First-principles data

According to HSE06 hybrid DFT, Mn4SiSe2 [I4/mmm] has a calculated lowest direct bandgap of 1.48 eV.
At the r2SCAN meta-GGA level, strontium gadolinium oxide (Sr2Gd2O5) [P4/mmm] shows a calculated lowest direct bandgap of 2.28 eV.
At the r2SCANh level, sodium tin osmium oxide (Na2SnOsO6) [P21/c] shows a calculated lowest direct bandgap of 0.83 eV, a theoretical density of 6.66 g/cc and an E_compound − E_competing phases of 68 meV per atom.
At the r2SCAN+U level, lithium copper manganese oxide (LiCuMn2O4) [C2/m] shows a calculated lowest direct bandgap of 1.34 eV.
At the r2SCAN meta-GGA level, barium chromium telluride (BaCr2Te4) [P-1] shows a calculated lowest direct bandgap of 0.58 eV.
According to HSE06 hybrid DFT, NdCu2O4 [C2/c] (remark: 4f levels left out) has a calculated lowest direct bandgap of 1.86 eV.
At the r2SCAN meta-GGA level, calcium hafnium arsenide (Ca4HfAs4) [C2/c] shows a calculated lowest direct bandgap of 1.05 eV.
At the HSE06 hybrid DFT level, silver mercury zinc chloride (Ag2HgZnCl4) [I-42m] shows a calculated lowest direct bandgap of 3.38 eV and a calculated SOC-corrected band gap of 2.42 eV.
According to HSE06 hybrid DFT, beryllium aluminum oxide (Be2Al6O11) [P21] has a calculated lowest direct bandgap of 7.09 eV.
According to HSE06 hybrid DFT, thorium arsenide (Th3As4) [I-43d] has a calculated lowest direct bandgap of 0.74 eV. Experimentally, it has a band gap of 0.43 eV (experimental value quoted from the Gmelin handbook).
According to r2SCAN meta-GGA, magnesium molybdenum oxide (Mg2MoO5) [P-1] has a calculated lowest direct bandgap of 3.18 eV.
According to r2SCAN+U+rVV10, ferrous metasilicate orthopyroxene has a calculated lowest direct bandgap of 2.58 eV.
According to HSE06 hybrid DFT, NiTiB6N6F6 [P-3] has a calculated lowest direct bandgap of 1.73 eV.
At the HSE06 hybrid DFT level, lithium copper beryllium sulfide (Li3CuBeS3) [Cm] shows a calculated lowest direct bandgap of 3.45 eV.
At the r2SCAN meta-GGA level, Zn4SiN4 [P21/m] shows a calculated lowest direct bandgap of 1.25 eV.
According to HSE06 hybrid DFT, mercuric chromate [P21/c] has a calculated lowest direct bandgap of 3.23 eV and a calculated SOC-corrected band gap of 3.21 eV.
At the HSE06 hybrid DFT level, calcium metasilicate [I4/mcm] shows a calculated lowest direct bandgap of 5.98 eV.
According to r2SCANh, gallium aluminum oxide (Ga3Al5O12) [P-1] (NM calculation) has a calculated lowest direct bandgap of 6.38 eV and a theoretical density of 5.03 g/cc.
At the HSE06 hybrid DFT level, cadmium cobalt oxide (Cd2CoO4) [Fddd] shows a calculated lowest direct bandgap of 2.56 eV, a theoretical density of 6.13 g/cc and an E_compound − E_competing phases of 162 meV per atom.
According to r2SCAN meta-GGA, Mn3O2S [C2/m] has a calculated lowest direct bandgap of 1.28 eV.
At the HSE06 hybrid DFT level, Cs3SbTe4 [I-43m] shows a calculated lowest direct bandgap of 1.54 eV.
At the HSE06 hybrid DFT level, bismuth molybdenum oxide (Bi2MoO6) [Cmce] shows a calculated lowest direct bandgap of 1.18 eV.
At the HSE06 hybrid DFT level, radium bismuth oxide (RaBiO3) [R-3] shows a calculated lowest direct bandgap of 1.72 eV.
According to HSE06 hybrid DFT, Li5BeMn2N3S [Pc] has a calculated lowest direct bandgap of 2.13 eV.
According to r2SCAN+U, magnesium cobalt aluminum oxide (Mg3CoAl2O8) [C2/m] has a calculated lowest direct bandgap of 1.94 eV.
According to r2SCAN meta-GGA, Ba2Bi2OSe4 [P4/mmm] has a calculated lowest direct bandgap of 0.42 eV.
According to HSE06 hybrid DFT, cesium borohydride [F-43m] has a calculated lowest direct bandgap of 6.91 eV.
According to r2SCAN+rVV10, Si2S5 [P2/c] has a calculated lowest direct bandgap of 2.22 eV.
At the r2SCAN meta-GGA level, NaMoRe2O6 [P-1] shows a calculated lowest direct bandgap of 1.16 eV.
According to r2SCANh, LaAlO3 [C2/c] has a calculated lowest direct bandgap of 6.14 eV, a theoretical density of 4.95 g/cc and an E_compound − E_competing phases of 145 meV per atom. In experiments on LaAlO3 (perovskite, R-3c), the band gap is 5.6 eV. In experiments on LaAlO3 (pseudocubic perovskite, R-3c), the density is 6.51 g/cm³ (single crystal, 298 K).
At the r2SCAN+U level, sodium cuprate(III) [Fd-3m] shows a calculated lowest direct bandgap of 1.12 eV.
According to HSE06 hybrid DFT, silver iron fluoride (AgFe4F14) [P21/c] has a calculated lowest direct bandgap of 2.69 eV, a theoretical density of 4.14 g/cc and an E_compound − E_competing phases of 61 meV per atom.